GFN1-xTB (tight binding) gives trigonal AlIn3N4 (P3m1, no. 156) an average volume per atom of 16.1 Å^3/atom.

DFT-PBEsol gives half-Heusler NiSiTi (under uniaxial strain of +2.4% in the [001] direction) an average volume per atom of 14.1 Å^3/atom. In experiments on unstrained NiSiTi (Pnma), the volume is 13.19 Å³/atom (diffraction).

AM05 gives half-Heusler GeHfPt (F-43m, no. 216) (remark: doubtful: it includes the strain energy of another functional's geometry) a formation energy of -0.98 eV atom⁻¹.

DFT-PBEsol predicts that cubic HgY (Pm-3m, no. 221) has a Poisson's ratio (Voigt–Reuss–Hill average) of 0.324, a polycrystalline P-wave velocity of 3.424 km s⁻¹, a transverse elastic wave velocity in the polycrystal of 1.748 km s⁻¹ and a θD from the mean sound velocity of 200.4 K.

DFT-r2SCAN predicts that trigonal CdMg2N2 (P-3m1, no. 164) has an electron effective mass of 0.13 m_0.

LAK predicts that wurtzite SeZn has a computed lowest direct bandgap of 2.168 eV. In the lab, it shows a band gap of 2.8 eV (wurtzite, 0 K, direct).

DFT-PBEsol gives CuTiS2 (P-3m1) a ρ0λ within the basal plane of 9.055 10⁻¹⁶ Ω m² and a ρλ figure of merit for c-axis transport of 34.02 10⁻¹⁶ Ω m².

GW (G0W0@PBE) gives cubic IRb (Fm-3m, no. 225) (at the lattice parameters of KI) a computed lowest direct bandgap of 6.350 eV. Measurements on unstrained IRb (rocksalt, Fm-3m) find a band gap of 6.1 eV.

DFT-r2SCAN gives kotulskite (PdTe) (+0.75% equibiaxial strain in (0001)) an average volume per atom of 21.9 Å^3/atom. As measured, unstrained PdTe (P63/mmc) has a volume of 21.17 Å³/atom (diffraction).

PET-OMAD-S (machine-learned potential) gives Al2NbRu3 (P4/mmm) a c44 of 102.5 GPa, a Poisson's ratio (Voigt–Reuss–Hill average) of 0.272, a polycrystalline P-wave velocity of 6.424 km s⁻¹, a transverse elastic wave velocity in the polycrystal of 3.594 km s⁻¹ and a θD from the mean sound velocity of 494.5 K.

DFT (LDA) gives zinc-blende CSn (F-43m, no. 216) a directionally averaged hole effective mass (harmonic mean) of 0.184 m_0.

PW91 gives wurtzite BeO (P63mc) (at 3 GPa) a directionally averaged hole effective mass (harmonic mean) of 1.051 m_0.

LDA (VWN) predicts that tetragonal AlCSiZr (P4/mmm, no. 123) has an average DOS within approximately ±0.2 eV of the Fermi level of 0.530 states/eV per atom and a ⟨vF⟩ of 5.601 10⁵ m/s.

PET-OMat-S (machine-learned potential) predicts that MoW2 (Immm) has an average volume per atom of 16.4 Å^3/atom.

DFT-r2SCAN predicts that B1 CTi has an average volume per atom of 10.1 Å^3/atom. When it is measured, the volume is 10.13 Å³/atom (diffraction).

DFT-PBEsol predicts that BAlN2 (P-4m2) has an average volume per atom of 8.1 Å^3/atom.

EAM (force field) gives B2 MgAg (Pm-3m) (+1.6% biaxial strain in the (110) plane) an average volume per atom of 20.0 Å^3/atom. When unstrained MgAg (Pm-3m) is measured, the volume is 18.00 Å³/atom (diffraction).

revPBE gives AlBNAs (R3m) a directionally averaged hole effective mass (harmonic mean) of 0.304 m_0.

DFT-PBEsol predicts that smithsonite (CO3Zn) (R-3c, no. 167) has an electron effective mass of 0.67 m_0.

PET-OMat-S (machine-learned potential) gives AgAuI2 (I4/mcm) a wavenumber of the lowest-lying optical phonon at the Brillouin zone centre (negative if imaginary) of -91.80 1/cm.

DFT-PBEsol gives Zn4Te3O (P-43m) a B0 of 63 GPa.

DFT-PBEsol predicts that PbSiGe2 (P-4m2) has an average DOS within approximately ±0.2 eV of the Fermi level of 0.099 states/eV per atom, a G_Hill of 30.36 GPa, a Young's modulus (Voigt–Reuss–Hill average) of 77.16 GPa, a c11 of 101.1 GPa, a c12 of 27.14 GPa and a c13 of 40.68 GPa.

DFT-PBE predicts that tetragonal C2NbTa (P4/mmm, no. 123) has a formation energy of -0.65 eV atom⁻¹.

DFT-PBEsol predicts that cristobalite-type BAsO4 (I-4) has an electron effective mass of 0.67 m_0.